Simulation summary

Compound, Space group, experiment, Functional, Result
GaK2F5, C2/m, -, HSE06, computed band gap 8.3 eV
TiMnTlCl6, Cc, -, r²SCAN+U+rVV10, mean Bader basin volume (Tl) 32.5 Å³; mean Bader basin volume (Mn) 11.2 Å³; mean Bader basin volume (Ti) 9.6 Å³; mean Bader basin volume (Cl) 31.3 Å³
FeCrSb, F-43m, -, r2SCAN, states at the Fermi level per eV per atom of its element (Cr 3d) 0.52; states at the Fermi level per eV per atom of its element (Fe 3d) 1.00; states at the Fermi level per eV per atom of its element (Sb 5s) 0.015; states at the Fermi level per eV per atom of its element (Sb 5p) 0.17
spinel mercury chromium selenide, -, "bulk modulus 77.7 GPa (powder, high-pressure equation of state)", r2SCAN, bulk modulus 72 GPa
KNaMnBr4, P21/m, -, r²SCAN+U+rVV10, net moment 0.0 μB/atom
Cr4AlNiS8, F-43m, -, r2SCAN, shear modulus 49.1 GPa; Young's modulus 126 GPa; Poisson ratio 0.28; density 3.78 g/cm³; hydrostatic bulk modulus 95.1 GPa; universal anisotropy index 0.02
Au3Pd4Nb, I4/mmm, -, r2SCAN, reflectance (450 nm) 62 %; reflectance (550 nm) 69 %; reflectance (633 nm) 68 %; reflectance (650 nm) 66 %
Sr4CrMoO8, C2/m, -, r²SCAN+U shifted to the HSE06 gap, refractive index at 589 nm (along b) 2.19; refractive index at 589 nm (at 44° from a) 2.29; refractive index at 589 nm (at 45° from c) 2.65